| crystal | space group | expt. | theory | volume per atom [Å³/atom] |
|---|---|---|---|---|
| Li2PdSi2 | R-3m | - | r2SCAN | 15.7 |
| TlAl2SbO6 | P-3 | - | r²SCAN+rVV10 | 13.6 |
| Ti2AuN MAX phase | - | - | r2SCAN | 13.3 |
| WReAl2 | P4mm | - | r2SCAN | 14.7 |
| elpasolite Cs2NaScF6 | - | - | r2SCAN | 17.1 |
| BaLa2CoS5 | I4/mcm | volume = 23.61 Å³/atom (diffraction) | r2SCAN | 24.1 |
| BaGa2Se4 | I422 | - | rev-vdW-DF2 | 28.7 |
| FeRe3O12 | Fd-3 | - | r²SCAN+U | 23.4 |